Computed values

According to r2SCAN, the potassium lithium chromium oxide KLiCrO<sub>4</sub> (Pna2<sub>1</sub>, #33) has an energy offset between the first and second valence bands of 0.00 eV.
At the r2SCAN level, LiSi2N3 (Cmc21) shows a single-crystal elastic constant C11 of 365 GPa, a single-crystal elastic constant C12 of 81.2 GPa, a single-crystal elastic constant C13 of 70.3 GPa, a single-crystal elastic constant C22 of 326 GPa, a single-crystal elastic constant C23 of 66.7 GPa and a single-crystal elastic constant C33 of 397 GPa.
According to r2SCAN, the rubidium rhodium oxide Rb<sub>4</sub>RhO<sub>4</sub> (I4/m, #87) has an EFG tensor eigenvalue V<sub>zz</sub> for O of -7.61 ×10²¹ V/m², an EFG asymmetry parameter η at the O site of 0.15, an abs(C<sub>Q</sub>) for O of 4.71 MHz and a highest O NQR frequency of 1.41 MHz.
Experiment gives CuSiF6·4H2O (P21/c) a volume of 8.87 Å³/atom (296 K, diffraction). According to r2SCAN+rVV10, CuSiF<sub>6</sub>·4H<sub>2</sub>O (P2<sub>1</sub>/c, #14) has a volume of 9 Å³/atom.
According to r2SCAN+rVV10, Tl3Sc2UTe6 (C2/m, #12) has a formation enthalpy of -1.0 eV per atom.
According to r2SCAN, CaMg<sub>3</sub>Rh intermetallic (P2<sub>1</sub>/m, #11) (remark: elastically unstable) has a single-crystal elastic constant C46 of 7.6 GPa.
According to HSE06, CuLa<sub>2</sub>LiO<sub>2</sub>S<sub>2</sub> (P-4m2, #115) has a calculated min. direct gap of 3.33 eV and a bandgap calculated with spin–orbit coupling (SOC) of 3.32 eV.
At the r2SCAN+rVV10 level, Ba<sub>5</sub>P<sub>3</sub>H (P6<sub>3</sub>/mcm, #193) shows a m<sub>e</sub>* (∥ ab) of 0.93 m₀ and an electron effective mass along c of 0.30 m₀.
At the r2SCAN level, Sc<sub>3</sub>ZrCu<sub>2</sub> intermetallic (P4/mmm, #123) shows a modulus of hydrostatic compression of 81.5 GPa.
At the r2SCAN level, Ti<sub>3</sub>Ru<sub>2</sub>Pd intermetallic (P4/mmm, #123) shows an interband ε<sub>2</sub> averaged over 800–2500 nm of 32.
According to r2SCAN, CaRh<sub>2</sub>In<sub>2</sub> intermetallic (P4/mbm, #127) has a bulk modulus B<sub>0</sub> of 115 GPa.
According to r2SCAN, the yttrium palladium arsenide Y<sub>2</sub>PdAs<sub>2</sub> (P6<sub>3</sub>mc, #186) has an interband contribution to ε<sub>2</sub> at 0.5 eV of 0.16, an interband contribution to ε<sub>2</sub> at 0.75 eV of 0.85, an interband contribution to ε<sub>2</sub> at 1 eV of 6.3, an interband contribution to ε<sub>2</sub> at 1.25 eV of 14, an interband contribution to ε<sub>2</sub> at 1.5 eV of 22 and an interband contribution to ε<sub>2</sub> at 2 eV of 16.
According to r2SCAN, PdAu<sub>2</sub>Sn<sub>6</sub> intermetallic (C2/m, #12) has an EFG tensor eigenvalue V<sub>zz</sub> for Pd of -4.15 ×10²¹ V/m², an EFG asymmetry parameter η at the Pd site of 0.20, an abs(C<sub>Q</sub>) for Pd of 66.2 MHz and a highest Pd NQR frequency of 19.7 MHz.
According to r2SCAN+rVV10 shifted to the HSE06 gap, C<sub>18</sub>H<sub>15</sub>N<sub>3</sub>O<sub>4</sub> (P-1, #2) has a n(0) of 1.83, an electronic contribution to the dielectric constant of 3.34, a 589 nm refractive index of 1.89, a static electronic birefringence of 0.517, a birefringence (λ = 589 nm) of 0.606 and a ν<sub>d</sub> of 15.
According to r2SCAN, RuAl<sub>3</sub> intermetallic (P4<sub>2</sub>/mnm, #136) has an energy offset between the first and second valence bands of 0.00 eV.
At the r2SCAN level, Pd6Au5Ga (Immm) shows a shortest Pd–Ga distance of 2.57 Å and a shortest Pd–Au distance of 2.71 Å.
According to r2SCAN, Gd<sub>3</sub>Sn<sub>7</sub> intermetallic (Cmmm, #65) has a plasma frequency of 3.61 eV, a √⟨v_F²⟩ of 5.99 ×10⁵ m/s, an electrical resistivity times electron MFP of 25.0 ×10⁻¹⁶ Ω m², a lowest plasma frequency ω<sub>p</sub> of 2.41 eV, a maximum Drude plasma frequency of 4.29 eV and a ρλ along the most favorable axis of 19.2 ×10⁻¹⁶ Ω m².
According to r2SCAN, Zr<sub>3</sub>SiC (Cmcm, #63) has an optical reflectivity R at 450 nm of 44 %, an optical reflectivity R at 550 nm of 45 %, an optical reflectivity R at 633 nm of 44 % and an optical reflectivity R at 650 nm of 44 %.
At the r2SCAN level, Sc<sub>2</sub>HfZn intermetallic (P4/mmm, #123) shows a single-crystal elastic constant C11 of 138 GPa, a single-crystal elastic constant C12 of 39.6 GPa, a single-crystal elastic constant C13 of 63.0 GPa, a single-crystal elastic constant C33 of 115 GPa, a single-crystal elastic constant C44 of 73.1 GPa and a single-crystal elastic constant C66 of 40.7 GPa.
According to r2SCAN, HfZr3C2Sb2 (P3m1) has an interband contribution to ε<sub>2</sub> at 0.5 eV of 36, an interband contribution to ε<sub>2</sub> at 0.75 eV of 35, an interband contribution to ε<sub>2</sub> at 1 eV of 27, an interband contribution to ε<sub>2</sub> at 1.25 eV of 24, an interband contribution to ε<sub>2</sub> at 1.5 eV of 24 and an interband contribution to ε<sub>2</sub> at 2 eV of 17.
At the r2SCAN+rVV10 level, C12H8BrF3N2O3 (P-1) shows a conduction-band density-of-states effective mass of 12 m₀, an effective density of states in the conduction band at 300 K of 1e+21 cm^-3, a gap to the next-higher conduction band of 0.00 eV, a m<sub>h</sub>* of 14 m₀, a m<sub>dh</sub>* of 11 m₀ and a valence band effective density of states N<sub>v</sub> at 300 K of 9.5e+20 cm^-3.
According to r2SCAN, Pu<sub>5</sub>Pb<sub>4</sub> intermetallic (P6<sub>3</sub>/mcm, #193) has a shortest Pu–Pb distance of 3.22 Å and a shortest Pu–Pu distance of 3.30 Å.
According to r2SCAN, Zr<sub>3</sub>Ti<sub>4</sub> intermetallic (P6<sub>3</sub>/m, #176) has a width of the hyperbolic region of 0.00 eV and an interband ε<sub>2</sub> averaged over 800–2500 nm of 54.
According to r2SCAN+SOC, Co<sub>12</sub>Pt<sub>17</sub> intermetallic (I-43m, #217) has an orbital contribution to the Co magnetic moment with spins oriented along the a axis of 0.030 Bohr magnetons.